First-principles data

ZrSi₃C₄ (P3m1) by SevenNet-0 (machine-learned potential) (remark: without LO-TO splitting) → highest phonon wavenumber at q = 0 (without LO–TO splitting) 857 cm-1
InGaPAs (P3m1), -2.4% biaxial strain in the (0001) plane by GFN1-xTB (tight binding) (remark: without LO-TO splitting) → highest phonon wavenumber at q = 0 (without LO–TO splitting) 337 cm-1
tetragonal HfO₂, -1% uniaxial strain along [001] by GGA-PBEsol (remark: without LO-TO splitting) → highest phonon wavenumber at q = 0 (without LO–TO splitting) 672 cm-1 [expt.: unstrained HfO2 (P21/c): highest zone-centre phonon 773 cm⁻¹ (Raman scattering)]
Fe₇W (Im-3m) by EAM (force field) (remark: without LO-TO splitting) → highest phonon wavenumber at q = 0 (without LO–TO splitting) 324 cm-1